Experimentally, unstrained ZnTe (cubic, F-43m) has a band gap of 2.28 eV (300 K, direct). Calculations on ZnTe (F-43m) (+3% shear strain between [001] and [110]) with mBJ yield a calculated electronic band gap of 2.35 eV.
Experiment gives unstrained CdTe (F-43m) a band gap of 1.5 eV (bulk). With LDA, we obtain for CdTe ([110] axis strained uniaxially by +4.5%) a calculated electronic band gap of 0.54 eV.
Calculations on Tl3TeCl (C2/m) with PBEsol0 yield a calculated electronic band gap of 1.28 eV.
With r²SCAN, we obtain for ZnCaGeS4 (No. 82) a calculated electronic band gap of 2.34 eV.
Experiment gives unstrained HfSiO4 (amorphous) a band gap of 6.0 eV. Calculations on zircon-type HfSiO4 ([110] axis strained uniaxially by -1%) with HSE06 yield a calculated electronic band gap of 7.24 eV.
With M08-SO, we obtain for Cu2InGaSeTe3 (P1) (at 6 GPa) a calculated electronic band gap of 3.08 eV.
With HSE12s+SOC, we obtain for Ga3BP3As (No. 38) (cell parameters taken from Ga3BP3Sb) a calculated electronic band gap of 1.50 eV.
With HLE17, we obtain for AlGaIn3As5 (No. 44) a calculated electronic band gap of 0.30 eV.
As measured, GeS2 (phase not stated) has a band gap of 3.4 eV. Calculations on GeS2 (No. 122) with DD-r2SCANH yield a calculated electronic band gap of 4.10 eV.
Calculations on ordered Cs0.75Rb0.25I (No. 65) with HSE06 yield a calculated electronic band gap of 4.85 eV.
Calculations on T′-La2PdO4 (I4/mmm) with HSE06 (remark: doubtful) yield a calculated electronic band gap of 0.59 eV.
Calculations on ZnCuY (No. 63) with HISS yield a calculated electronic band gap of 0.00 eV.
Calculations on ordered Mo1.5W1.5Pt (No. 155) with AM05 yield a calculated electronic band gap of 0.00 eV.
Calculations on BaSb2Bi (No. 12) with HSE06 yield a calculated electronic band gap of 0.29 eV.
With M05, we obtain for InAg4Y3O8 (No. 166) a calculated electronic band gap of 4.27 eV.
With HISS, we obtain for Rb4IBr3F4 (No. 38) a calculated electronic band gap of 3.89 eV.
Calculations on GaPtNb (No. 216) with LDA yield a calculated electronic band gap of 0.45 eV.
With r²SCAN, we obtain for Sn7Ge3PbSi (No. 156) a calculated electronic band gap of 0.00 eV.
In experiments on unstrained LaGaO3 (Pnma), the band gap is 4.4 eV. Calculations on rhombohedral LaGaO3 (R-3c) (-3% uniaxial strain along [0001], other dimensions held) with DD-RSH-CAM yield a calculated electronic band gap of 6.82 eV.
Measurements on unstrained MnNi (L1_0, P4/mmm) find a band gap of 0 eV (a metal, no gap). With PBEsol+DMFT, we obtain for B2 MnNi ([001] axis strained uniaxially by +4.5%) a calculated electronic band gap of 0.00 eV.
With vdW-DF, we obtain for FeZrCa2O6 (No. 225) a calculated electronic band gap of 0.00 eV.
Calculations on MgZrO3 (R-3c) with HSE06 yield a calculated electronic band gap of 5.74 eV.
Calculations on Ag3PO4 (R3c) with HSE06 yield a calculated electronic band gap of 2.04 eV.
Calculations on BiScS3 (No. 161) ([1-100] axis strained uniaxially by -1.6%) with r²SCAN yield a calculated electronic band gap of 1.85 eV.